Calculated properties

Hf2S3Te (#156) was studied in PBE+D3(BJ), where its calculated band gap equals 0.00 eV.

Within revPBE, Ge2ScGaTe5 (#156) is found to have a DOS near E_F (about ±0.2 eV) of 0.368 states/eV per atom.

Within PBEsol, Al6Nb3Hf3C10 (#164) is found to have a calculated band gap of 0.00 eV.

Within HSE06@PBE, a sheet of BiSbS3 (+0.75% uniaxial strain in its plane, at right angles to a shortest lattice vector) (remark: doubtful) is found to have an EA of 5.00 eV.

Within PBE, an atomically thin sheet of Bi2SeTe2 is found to have a calculated band gap of 0.85 eV.

Within LDA, delafossite CoPdO2 (+2% biaxial strain in the (0001) plane, other dimensions held) (remark: doubtful) is found to have a DOS near E_F (about ±0.2 eV) of 0.200 states/eV per atom and a mean carrier speed at the Fermi energy of 4.287 10⁵ m/s.

Within r2SCAN+rVV10+SOC, PbSb2O6 (P-31m) (+2.4% biaxial strain in the (10-10) plane) is found to have a m_h* (harmonic average over directions) of 0.671 m_e, an energy difference ΔE with respect to the unstrained lattice of 8.576 meV per atom and a mean in-plane normal stress in the tension-positive convention of 3.860 GPa.

MoZr4N5 (#166) was studied in MACE-MPA-0 (machine-learned potential) (remark: without LO-TO splitting), where its highest phonon wavenumber at q = 0 (without LO–TO splitting) equals 458 cm-1.

Within r²SCAN, ZrN (P63/mmc) (+2.25% biaxial strain in the (10-10) plane) (remark: without LO-TO splitting) is found to have a highest phonon wavenumber at q = 0 (without LO–TO splitting) of 573 cm-1.

HfTaN2 (C2) was studied in SCAN, where its calculated band gap equals 0.00 eV.

Within PBEsol+SOC, SnSi3 (#166) (on the lattice of GeSi3) is found to have a DOS near E_F (about ±0.2 eV) of 0.424 states/eV per atom and a mean carrier speed at the Fermi energy of 9.279 10⁵ m/s.

In3Ir (#136) was studied in PBEsol, where its calculated band gap equals 0.00 eV. Experimentally, it has a band gap of 0 eV (metallic, no gap).